Calculated properties

| Compound | Space group | System | measured | Method | Remark | Highest Γ-point phonon frequency [cm^-1] |
|---|---|---|---|---|---|---|
| InAl₂AsBi₂ | Cm, monoclinic | lattice fixed to that of InAl₂AsSb₂ | - | PET-MAD-S 1.6 (machine-learned potential) | without LO-TO splitting | 357 |
| 2H-WSSe | P63mc | - | WSSe (Janus 2H-type monolayer, P3m1): highest zone-centre phonon = 423 cm⁻¹ (monolayer, 10 K, Raman) | PBE+D3(BJ) | without LO-TO splitting | 416 |
| BN | - | sheet, +2.25% biaxial strain in its plane | - | MS2 | without LO-TO splitting | 1265 |
| 1T-HfSe₂ | P3̄m1, trigonal | (0001)-plane biaxial strain: +0.8% | - | optB88-vdW | without LO-TO splitting | 216 |
| RbAsF₆ | R3̄, rhombohedral | - | - | GGA-PBEsol | without LO-TO splitting | 662 |
| Ca₂BiVO₆ | I4/m, tetragonal | - | - | PET-OMat-S (machine-learned potential) | without LO-TO splitting | 734 |
| AlBN₂ | P3m1, trigonal | - | - | GGA-PBEsol | without LO-TO splitting | 1200 |
| GaAl₂ | I4/mmm, tetragonal | under an applied pressure of 4 GPa | - | GGA-PBEsol | without LO-TO splitting | 304 |
| ordered AlAs₀.₅Sb₀.₅ | R3m, rhombohedral | (0001)-plane biaxial strain: +0.75% | - | PET-OMat-S (machine-learned potential) | without LO-TO splitting | 346 |
| zinc-blende HgSe | F4̄3m, cubic | (111)-plane biaxial strain: +1.2% | unstrained HgSe (F-43m): highest zone-centre phonon = 133 cm⁻¹ (90 K, Raman scattering) | GGA-PBEsol | without LO-TO splitting | 123 |
| CdLaScO₄ | I4mm, tetragonal | - | - | SevenNet-l3i5+D3(BJ) (machine-learned potential) | without LO-TO splitting | 657 |
| InBP₂ | P3m1, trigonal | - | - | GGA-PBEsol | without LO-TO splitting | 700 |
| Co₃HgC | Pm3̄m, cubic | - | - | MACE-MPA-0 (machine-learned potential) | without LO-TO splitting | 456 |
| BiCl₃ | C2/m, monoclinic | lattice fixed to that of BiBr₃ | - | PBE+D3(BJ) | without LO-TO splitting | 236 |
| rock-salt ZrN | - | - | - | GGA-PBEsol | without LO-TO splitting | 500 |
| Ba2ZrSnO6 | P4/mmm | - | - | SevenNet-l3i5 (machine-learned potential) | without LO-TO splitting | 726 |